Simulation summary

| crystal | symmetry | functional | result | measured |
|---|---|---|---|---|
| EuAgSF | P4/nmm | DFT (PBEsol) | density 7.375 g/cm³; mean distance to the nearest neighbour 2.573 Å; lattice constant a 3.963 Å; lattice constant c 8.914 Å; mean distance from the S site to its 4 nearest neighbours 2.681 Å | - |
| hexagonal NbIrLi intermetallic | P-62m | DFT (r2SCAN) | density 10.97 g/cm³; mean distance to the nearest neighbour 2.621 Å; lattice constant a 7.351 Å; lattice constant c 2.833 Å; mean distance from the Li site to its 12 nearest neighbours 2.764 Å | - |
| orthorhombic Ag2S3 (silver sulfide) | Fdd2 | DFT (r2SCAN) | density 4.976 g/cm³; mean distance to the nearest neighbour 2.389 Å; lattice constant a 11.54 Å; lattice constant b 14.26 Å; lattice constant c 5.064 Å; mean distance from S to its 2 nearest neighbours 2.400 Å | - |
| orthorhombic Ga3BP3Bi | Amm2 | DFT (r2SCAN) | density 5.330 g/cm³; mean distance to the nearest neighbour 2.216 Å; lattice constant a 3.861 Å; lattice constant b 7.666 Å; lattice constant c 10.99 Å; mean distance from the Bi site to its 4 nearest neighbours 2.520 Å | - |
| trigonal Zr2C (dizirconium carbide) | P-3m1 | DFT (r2SCAN) | density 6.166 g/cm³; mean distance to the nearest neighbour 2.303 Å; lattice constant a 3.330 Å; lattice constant c 5.452 Å; mean distance from the Zr site to its 3 nearest neighbours 2.303 Å | - |
| tetragonal MgNi intermetallic | P4/mmm | DFT (PBEsol) | density 5.055 g/cm³; mean distance to the nearest neighbour 2.607 Å; lattice constant a 3.051 Å; lattice constant c 2.930 Å; mean distance from the Mg site to its 12 nearest neighbours 2.735 Å | a = 2.997, c = 3.166 Å |
| monoclinic ordered LaSe0.25S0.75At | Cm | r²SCAN+D3(BJ) | density 5.855 g/cm³; mean distance to the nearest neighbour 3.050 Å; lattice constant a 22.74 Å; lattice constant b 4.770 Å; lattice constant c 8.274 Å; β of the conventional cell 96.94 ° | - |
| orthorhombic Ta2Zr3 intermetallic | Fmmm | DFT (r2SCAN) | density 10.11 g/cm³; mean distance to the nearest neighbour 2.883 Å; lattice constant a 3.362 Å; lattice constant b 4.912 Å; lattice constant c 25.30 Å; mean distance from the Zr site to its 8 nearest neighbours 3.068 Å | - |
| orthorhombic MgScTiCSn | Pmmm | DFT (r2SCAN) | density 4.890 g/cm³; mean distance to the nearest neighbour 2.353 Å; mean distance from Sc to its 2 nearest neighbours 2.257 Å; mean distance from Ti to its 2 nearest neighbours 2.138 Å | - |
| monoclinic Ca2Cd3Se4Te | Cm | DFT (r2SCAN) | density 5.613 g/cm³; mean distance to the nearest neighbour 2.827 Å; lattice constant a 13.11 Å; lattice constant b 5.887 Å; lattice constant c 9.260 Å; β of the conventional cell 134.5 ° | - |
| MgAgI3 | R-3 | DFT (r2SCAN) | density 4.868 g/cm³; mean distance to the nearest neighbour 2.800 Å; lattice constant a 7.525 Å; lattice constant c 21.41 Å; mean distance from the I site to its 3 nearest neighbours 2.886 Å | - |
| CsKCdO2 | C2/m | hybrid DFT (HSE06) | density 4.723 g/cm³; mean distance to the nearest neighbour 2.416 Å; lattice constant a 14.66 Å; lattice constant b 3.880 Å; lattice constant c 10.05 Å; β of the conventional cell 128.9 ° | - |